Calculated properties

Compound  Space group  Case  Theory  Remark  Result  experiment
Mg2FeO3  C2/m  -  r2SCAN+U  -  formation energy -2.5 eV per atom  -
MoSBr  F-43m  -  HSE06  -  computed band-gap energy 1.9 eV  -
Sr4Cu3GaO8 (strontium copper gallium oxide)  I4/mmm  -  r2SCAN  -  maximal altermagnetic spin-splitting energy 0.15 eV; average altermagnetic (AM) splitting of opposite-spin bands 0.031 eV; energy gain of the most stable altermagnetic configuration over the lowest non-altermagnetic one 6.3 meV per magnetic atom  -
Rb-K-Sn-Bi compound RbKSn2Bi2  P3m1  -  HSE06  -  formation energy -0.3 eV per atom  -
aluminium oxyhydroxide  Cmc2_1  -  r2SCAN  -  mean atomic volume 8 Å3/atom  volume 8.16 Å³/atom (diffraction)
Rb3AgSe (rubidium silver selenide)  Pnma  -  r2SCAN  -  ρ_calc 2.96 g/cm^3; energy relative to competing phases 145 meV atom⁻¹; crystal binding energy relative to isolated atoms 2.14 eV per atom  -
gallium monoiodide  Cmcm  -  r2SCAN  -  mean atomic volume 33 Å3/atom  -
Rb2NaCoCl6 (rubidium sodium cobalt chloride)  Immm  -  r2SCAN+U  -  magnetic moment 0.0 Bohr magnetons per atom  -
shandite-type Ni3Tl2S2  -  -  r2SCAN+rVV10  -  ρ_calc 9.14 g/cm^3; energy relative to competing phases -17 meV atom⁻¹; crystal binding energy relative to isolated atoms 4.01 eV per atom; DOS at the Fermi level 0.52 per eV per atom  -
potassium manganese chloride  I4/mcm  -  r2SCAN+U+rVV10  -  magnetic moment 0.0 Bohr magnetons per atom  -
NaCaUCl6 (sodium calcium uranium chloride)  P3  -  r2SCAN+rVV10  -  largest local moment 2.74 μB; magnetisation μ_0M 0.00 T; energy of the lowest non-ferromagnetic order relative to the ferromagnetic state -2.7 meV per magnetic atom  -
Sc2ZrS5 (scandium zirconium sulfide)  C2/m  -  r2SCAN  -  bulk modulus K 51 GPa  -
NiNb3S6 (nickel niobium sulfide)  P6_322  -  PBE  -  computed band-gap energy 0.0 eV  band gap 0 eV (metallic, no gap)
Ba3BN3  P4/mmm  -  r2SCAN  -  magnetic moment 0.0 Bohr magnetons per atom  -
ZrOsIrGa  F-43m  -  r2SCAN  -  mean atomic volume 16 Å3/atom  -
iridium(III) iodide  C2/m  -  r2SCAN+D4  -  ρ_calc 7.14 g/cm^3; energy relative to competing phases -89 meV atom⁻¹  density 7.4 g/cm³ (monoclinic)
NaLi2BiS3  P3m1  -  r2SCAN+rVV10  -  mean atomic volume 21 Å3/atom  -
Rb2CuAsSe4  Fddd  -  r2SCAN+rVV10  -  ρ_calc 4.42 g/cm^3; crystal binding energy relative to isolated atoms 3.14 eV per atom  -
GaAlGe2Te2  P2_1/m  -  r2SCAN  -  formation energy -0.3 eV per atom  -
Gd-Pb compound Gd5Pb3  P6_3/mcm  -  r2SCAN  -  largest local moment 7.41 μB; magnetisation μ_0M 1.82 T; absolute spin polarisation at the Fermi level 80 %  -
RbMnN2 (rubidium manganese nitride)  Fd-3m  -  PBE  -  formation energy -0.3 eV per atom  -
europium hydroxide  P2_1/m  -  r2SCAN+rVV10  -  magnetic moment 0.0 Bohr magnetons per atom  -
CaPt3P (calcium platinum phosphide)  P4/nmm  -  r2SCAN+rVV10  -  magnetic moment 0.0 Bohr magnetons per atom  -
Re2Ni2BeSi  Cmcm  -  r2SCAN  -  shear modulus μ 168.1 GPa; tensile modulus 426 GPa  -
Li13Cr5O18 (lithium chromium oxide)  Cm  -  r2SCAN+U+rVV10  the magnetic order is undecided  largest local moment 1.51 μB; magnetisation μ_0M 0.22 T; energy of the lowest non-ferromagnetic order relative to the ferromagnetic state 0.0 meV per magnetic atom  -
ThNTe  P4/nmm  -  r2SCAN+rVV10  -  ρ_calc 9.26 g/cm^3; energy relative to competing phases 165 meV atom⁻¹; crystal binding energy relative to isolated atoms 6.15 eV per atom; DOS at the Fermi level 0.49 per eV per atom  -
LiCu2VO4 (lithium copper vanadium oxide)  Pc  -  DD-r2SCANH with spin-orbit coupling  -  computed band-gap energy 2.3 eV  -
KCdP (potassium cadmium phosphide)  P-6m2  element: K  r2SCAN, harmonic  -  min ω_opt(Γ) (r2SCAN, < 0 if imaginary) 93 cm-1; highest Γ-point phonon frequency without LO-TO splitting (r2SCAN) 276 cm-1; lowest wavenumber of the cell-doubling phonons calculated with r2SCAN (negative if imaginary) 41 cm-1; frequency of the most unstable phonon mode from r2SCAN (negative, or 0 if all modes are stable) 0 cm-1; ω_max (r2SCAN) 332 cm-1; r²SCAN mean phonon frequency 141 cm-1  -
Pr10Si6O20(CN2)N4  P-1  -  r2SCAN  -  mean atomic volume 14 Å3/atom  -
LiBO2  Pna21  gap: HSE06, wavelength: 589, thickness: 500  an independent-particle absorption spectrum (r2SCAN, shifted to HSE06's gap)  -  computed offset of the absorption edge above E_g 0.47 eV; polarization anisotropy of the absorption onset 0.31 eV; optical absorption coefficient α at 589 nm 0.00 per μm; photovoltaic efficiency limit for an absorber thickness of 500 nm 0.0 %; index of refraction n for 589 nm light 1.65; refractive-index anisotropy at 589 nm 0.004  -
KAg3F3  C2/m  -  r2SCAN  -  mean atomic volume 16 Å3/atom  -
La2GeI2  P6_3/mmc  -  r2SCAN+rVV10  -  ρ_calc 5.32 g/cm^3; energy relative to competing phases 133 meV atom⁻¹; crystal binding energy relative to isolated atoms 4.44 eV per atom  -